DFT results

* uranium osmium boride U2Os6B [Fm-3m, cubic]: DFT-r2SCAN formation energy per atom -0.30 eV/atom
* cesium bismuth chloride Cs2BiCl6 [Fm-3m, cubic]: r2SCAN+U ρ 3.87 g/cc, decomposition energy ΔEd (compound minus competing phases) 17 meV/atom, electronic density of states at the Fermi level N(EF) 0.56 per eV per atom
* Li4Mg4Ge3 [P-3m1]: DFT-r2SCAN shear modulus 41.5 GPa, tensile modulus 97 GPa
* barium iron iridium oxide Ba2FeIrO6 [R-3m, rhombohedral]: DFT-r2SCAN ρ 7.61 g/cc, decomposition energy ΔEd (compound minus competing phases) 15 meV/atom, E_coh per atom 5.35 eV/atom, electronic density of states at the Fermi level N(EF) 0.21 per eV per atom
* potassium bismuth sulfide KBiS2 [R-3m, rhombohedral]: HSEsol atomic volume 26.3 Å^3/atom; vs experiment: volume = 27.18 Å³/atom (293 K, diffraction)
* Sr-Rh-Zn compound SrRh3Zn2 [P6/mmm, hexagonal]: DFT-r2SCAN atomic volume 17.4 Å^3/atom
* K-Hg compound KHg2 [Fd-3m, cubic]: DFT-r2SCAN total magnetic moment per atom 0.00 Bohr magnetons per atom
* inverse spinel CuFe2O4 [Imma, orthorhombic]: r2SCAN+U ρ 5.35 g/cc, decomposition energy ΔEd (compound minus competing phases) 42 meV/atom; vs experiment: CuFe2O4 (phase not stated): density = 5.42 g/cm³ (X-ray density)